First-principles data

SrGeF6 (space group Fm-3m) (biaxially strained by -1.2% in the (111) plane) was studied in r2SCAN, where its lowest optical phonon at the zone centre (negative if imaginary) equals -37.61 cm⁻¹, its mean electronic relative permittivity equals 1.795, its long-wavelength refractive index (mean over directions) equals 1.340 and its birefringence (extraordinary less ordinary index) equals 0.004.
Ti6Au4InPb (space group I4/mmm) was studied in MACE-MPA-0 (machine-learned potential), where its volume equals 18.2 Å³/atom.
Within mBEEF, La2TeH4 (space group R-3m) (remark: doubtful) is found to have a mean electron effective mass of 0.99 m_e.
CaFeOS (space group Cmc2_1) was studied in PBEsol, where its net magnetic moment equals 0.00 μB/atom.
Within PET-OMAD-S (machine-learned potential), Ge3Si2 (space group R-3m) (biaxially strained by +1.5% in the (0001) plane) is found to have an energy relative to the unstrained cell of 4.856 meV/atom and a mean in-plane stress, positive in tension of 2.364 GPa.
Within r2SCAN, BiNbO4 (space group Cmc21) (+2% biaxial strain in the (001) plane, other dimensions held) (remark: doubtful: two programs disagree under PBEsol) is found to have a shortest distance from Bi to its first shell of neighbours of 2.228 Å.
Within PBEsol, SnPb3S8 (space group P422) (remark: doubtful: the cell and its end members may not have kept one structure) is found to have an energy of mixing from PbS2 and SnS2 in the I4/mcm structure of 0.719 meV/atom.
Within r2SCAN, Sn3ZnSeTe3 (space group Amm2) is found to have a highest zone-centre vibration of the computed cell of 160.0 cm⁻¹.
Pt2CuAl (space group Fm-3m) was studied in LDA, where its density of states within about 0.2 eV of the Fermi level equals 0.458 states/eV per atom, its mean Fermi velocity equals 6.205 10⁵ m/s and its energy relative to the I4/mmm structure equals 57.36 meV/atom.
Hf2TiS4Se2 (space group P3m1) was studied in SevenNet-l3i5+D3(BJ) (machine-learned potential), where its shear modulus (Hill average) equals 26.92 GPa, its Young's modulus (Hill average) equals 66.68 GPa, its elastic constant C11 equals 123.9 GPa, its elastic constant C12 equals 33.46 GPa, its elastic constant C13 equals 15.36 GPa and its elastic constant C33 equals 49.91 GPa.
Cr3Si-type Nb3Rh (-1% strain applied along the [110] axis) was studied in PET-OMat-S (machine-learned potential), where its volume equals 17.2 Å³/atom. In the lab, unstrained Nb3Rh (Pm-3n) shows a volume of 16.73 Å³/atom (diffraction).
Within vdW-DF, Hf2ZrTiS8 (space group Pm) is found to have a mean electron effective mass of 0.73 m_e.